| Compound | Space group | System | Method | Result | experiment |
|---|---|---|---|---|---|
| C49 ZrSi2 | - | - | r2SCAN | ρ(300 K) 17.1 micro-ohm cm | resistivity 35 μΩ cm (295 K) |
| Pb2TeO5 | C2/c | - | HSE06 | low-frequency dielectric constant 27.0 | - |
| ZnZrNI3 | Pmmn, No. 59 | - | HSE06 | calculated smallest valence-to-conduction band separation at the same k-point 1.76 eV; calculated E_g^SOC 1.55 eV | - |
| K3NaO | P6_3/mmc, No. 194 | - | r²SCAN+rVV10 | average volume per atom 43.2 Å³/atom | - |
| K2PdH5 | I4/mmm, No. 139 | - | r2SCAN | magnetic moment per atom 0.00 Bohr magnetons per atom | - |
| tetragonal PbTiO3 | P4mm, No. 99 | - | DD-RSH-CAM with spin-orbit coupling | calculated DD-RSH-CAM direct–fundamental gap difference E_g,dir − E_g 0.24 eV | - |
| CdIn2Te4 | I-42m, No. 121 | start: r²SCAN | GW (G0W0@r²SCAN) | calculated band-gap energy 1.58 eV | CdIn2Te4 (I-4): band gap 1.15 eV (indirect) |
| Ba2TbSbO6 | Fm-3m, No. 225 | - | r2SCAN | formation energy per atom -2.95 eV per atom | - |
| cubic TlCdF3 | - | - | r2SCAN | average volume per atom 17.1 Å³/atom | - |
| BaO | R3m, No. 160 | - | r2SCAN | average volume per atom 22.2 Å³/atom | - |
| Sr2Cu3O5 | Immm, No. 71 | - | r2SCAN | transparency bandwidth above the lowest plasmon energy 0.58 eV; width of the hyperbolic energy window 2.37 eV; CIELAB chroma 20; color coordinate L* 66; a* -6; yellowness (b*) 19 | - |
| LiPt3Sn2 | P-3m1, No. 164 | - | r2SCAN | ρ(300 K) 11.2 micro-ohm cm | - |